Computed values

MACE-MPA-0 (machine-learned potential) run on Cu₃Pd₄Ge (I4/mmm), biaxially strained by -1.2% in the (001) plane finished: atomic volume = 14.0 Å3/atom
optPBE-vdW run on HgTe (P6₃/mmc) finished: atomic volume = 37.7 Å3/atom; vs measured: HgTe (F-43m): volume 34.01 Å³/atom (diffraction)
SevenNet-l3i5+D3(BJ) (machine-learned potential) run on PtS₂ (R3̄m), under 8 GPa pressure finished: atomic volume = 18.9 Å3/atom; vs measured: PtS2 (P-3m1) at ambient pressure: volume 18.26 Å³/atom (diffraction)
MACE-MPA-0 (machine-learned potential) run on AlCo₂Ti (P4/mmm) finished: atomic volume = 12.4 Å3/atom
Stillinger-Weber (force field) run on Zn₂Cd₅Se₂Te₅ (R3m) finished: atomic volume = 30.4 Å3/atom
rVV10 run on C₂₂H₂₄S₂ (P1̄), under 3 GPa pressure (remark: doubtful: the cell isn't fully relaxed) finished: atomic volume = 7.9 Å3/atom; vs measured: C22H24S2 (P-1) at ambient pressure: volume 9.79 Å³/atom (300 K, diffraction)
PET-OMat-S (machine-learned potential) run on InPt₂ (P6₃/mmc) finished: atomic volume = 17.3 Å3/atom
GGA-PBEsol run on antifluorite K2ReCl6 (Fm-3m), +3% uniaxial strain along [001] (remark: not the ground state) finished: atomic volume = 26.3 Å3/atom; vs measured: unstrained K2ReCl6 (Fm-3m): volume 26.64 Å³/atom (diffraction)
r²SCAN run on Pt₂ScY (P4/mmm) finished: atomic volume = 19.4 Å3/atom
HSE run on Be2ZnCd5S8 (C2) finished: atomic volume = 21.4 Å3/atom
r²SCAN run on Zr5Tl (Cmmm) finished: atomic volume = 22.9 Å3/atom
GGA-PBEsol run on Hf3InC (Cmcm) finished: atomic volume = 17.9 Å3/atom
MACE-MPA-0 (machine-learned potential) run on ordered MgSe₀.₅Te₀.₅ (Cm), ordered P3m1 structure finished: atomic volume = 30.7 Å3/atom
r²SCAN run on SnAg₂BaSe₃Te (P1) finished: atomic volume = 30.1 Å3/atom
PET-OMat-S (machine-learned potential) run on Al₂Ni₂TaGe (I4/mmm) finished: atomic volume = 13.6 Å3/atom
rev-vdW-DF2 run on BaAt₂ (P3̄m1) finished: atomic volume = 54.0 Å3/atom